First-principles data

B2 YIr [Pm-3m, #221]; DFT (PBEsol); heat of formation: -0.78 eV per atom [measured: formation enthalpy -132 kJ/mol, or -0.683 eV/atom (powder, direct synthesis calorimetry at 1473 K)]
AlBP2 [P-4m2, #115], -2.25% biaxial strain in the (110) plane, other dimensions held; PET-OMat-S (machine-learned potential); lowest zone-center optical phonon frequency (negative if imaginary): 189.6 1/cm
zircon-type lutetium(III) phosphate; PET-OMAD-S (machine-learned potential); elastic stiffness constant C44: 51.26 GPa; VRH Poisson's ratio: 0.253; longitudinal acoustic velocity (polycrystalline average): 5.705 km/s; vt (polycrystal): 3.280 km/s; ΘD (elastic): 477.6 K [measured: C44 84.6 GPa (Brillouin scattering), Poisson's ratio 0.31 (Hill average of elastic constants measured by Brillouin scattering), longitudinal speed of sound 6.396 km/s (single crystal, Hill average of earlier measured single-crystal elastic constants), transverse speed of sound 3.351 km/s (single crystal, Hill average of earlier measured single-crystal elastic constants), Debye temperature 495.1 K (single crystal, from elastic constants)]
Nowotny–Juza LiMgAs; MS2; electron effective mass: 0.30 m0
IrPtAl2 [P4/mmm, #123]; RPBE; atomic volume: 14.5 Å^3/atom
TaNbB2 [P-6m2]; DFT (r2SCAN); heat of formation: -0.19 eV per atom
yttrium hexaboride (YB6) [Pm-3m, #221], +3% biaxial strain in the (001) plane; DFT (r2SCAN); crystallographic density Dx: 3.532 g cm⁻³; average nearest-neighbor distance: 1.862 Å; shortest Y–X distance (X in the first shell): 3.049 Å; distance from yttrium to the furthest atom in its first coordination sphere: 3.087 Å; ε⊥ (normal to the (001) plane): -0.359 % [measured: unstrained YB6 (cubic, Pm-3m): density 3.72 g/cm³ (theoretical density)]
layered lithium cobaltate, +2.4% biaxial strain in the (0001) plane; DFT (PBEsol) (remark: without LO-TO splitting); maximum zone-center phonon frequency (no LO-TO splitting): 567 1/cm [measured: unstrained LiCoO2 (rhombohedral layered, R-3m): highest zone-centre phonon 595 cm⁻¹ (Raman spectroscopy)]